At the HSE level, P3O4Br [#123] shows an onset of strong absorption (10 per μm) of 2.243 eV, a reflectance at 589 nm of 29.71 %, a refractive index at 589 nm of 3.356, an extinction coefficient at 589 nm of 0.352, a refractive index at 193 nm of 2.397 and an extinction coefficient at 193 nm of 1.605. According to PET-MAD-S 1.6 (machine-learned potential), NaCd2InSe3S [#8] has a shear modulus (Hill average) of 11.52 GPa, a Young's modulus (Hill average) of 31.59 GPa, a highest zone-centre vibration of the computed cell of 298.1 cm⁻¹, an energy of mixing from NaCd2InS4 and NaCd2InSe4 in the I-42m structure of 0.866 meV/atom, a Poisson's ratio (Hill average) of 0.371 and a longitudinal speed of sound in a polycrystal of 3.501 km/s. According to HSE, BaSrCl4 [R-3m] has an elastic constant C33 of 46.52 GPa, an elastic constant C44 of 17.39 GPa, a Poisson's ratio (Hill average) of 0.327, a longitudinal speed of sound in a polycrystal of 3.896 km/s, a transverse speed of sound in a polycrystal of 1.973 km/s and an elastic Debye temperature of 210.0 K. According to PET-OMat-S (machine-learned potential), SnGeSi4 [#119] has a lowest optical phonon at the zone centre (negative if imaginary) of 81.38 cm⁻¹. At the HSE03 level, BeCdSSe [#25] shows a computed smallest direct gap of 2.325 eV. At the GGA-PBEsol level, Y2Au2Sn [#71] (remark: without LO-TO splitting) shows a highest zone-center phonon frequency of 173 cm-1. According to SCAN, MoRhCu4 [#216] has a volume of 12.3 Å³/atom. At the r²SCAN level, Hf2WB2 [#127] (keeping the Ta2WB2 lattice) shows a phonon-limited resistivity at 300 K of 11.0 μΩ cm. According to r²SCAN, Ta4Nb3Ti [#123] has a volume of 17.9 Å³/atom. At the HSEsol level, HfSnO4 [#141] shows a computed band gap of 4.10 eV. At the r²SCAN level, Cd3SnSe4 [I-42m] shows a lowest optical phonon at the zone centre (negative if imaginary) of 32.43 cm⁻¹. At the GGA-PBEsol level, Ti3Cu2 [#139] (remark: doubtful) shows a resistivity from phonons at 300 K (in the basal plane) of 83.77 μΩ cm, a resistivity from phonons at 300 K (along c) of 170.5 μΩ cm, an electron-phonon coupling constant λ of 1.731 and an electrons' mean free path at 300 K of 1.182 nm. At the optPBE-vdW level, zirconium orthogermanate [#141] (remark: without LO-TO splitting) shows a highest zone-center phonon frequency of 855 cm-1. In the lab, ZrGeO4 (I41/a) shows a highest zone-centre phonon of 802 cm⁻¹ (powder, Raman spectroscopy). According to DD-r2SCANH+SOC, LuHfSbO6 [P312] (on the lattice of LaHfSbO6) has a computed smallest direct gap of 5.904 eV. According to MVS, Li4BaSb2 [#166] has a hole mass (harmonic mean over directions) of 0.400 m_e. At the PET-OMat-S (machine-learned potential) level, ZrV5Sn2 [P-4m2] shows a volume of 16.5 Å³/atom.